- wurtzite AlSb in P63mc: rSCAN computed band-gap energy 1.38 eV [measured: AlSb (zincblende, F-43m): band gap 1.65 eV]
- LiICl2 in R-3m, at 4.5 GPa: HSE06@PBE computed band-gap energy 2.01 eV
- 2H-AlN, P = 10 GPa: GW (G0W0 from PBE) computed band-gap energy 6.23 eV [measured: AlN (P63mc) at ambient pressure: band gap 6.0 eV (direct)]
- CdS in #186, in the unit cell of CdSe: PBEsol0 computed band-gap energy 2.06 eV [measured: unstrained CdS (P63mc): band gap 2.4 eV (295 K)]
- MgO2Zn in #156: PBE+U+D3 computed band-gap energy 1.73 eV [measured: MgO2Zn (alloy, P63mc): band gap 4.5 eV (film)]
- O6Pb2TiZr in #38: PBE0 computed band-gap energy 4.04 eV
- 1T-HfS2 in #164, -1% (0001) biaxial strain: HSE03 computed band-gap energy 1.35 eV [measured: unstrained HfS2 (P-3m1): band gap 2.06 eV (20 K, transmittance and thermoreflectance)]
- AlGaInSb3 in #44, -2% (100) biaxial strain: B3LYP computed band-gap energy 1.22 eV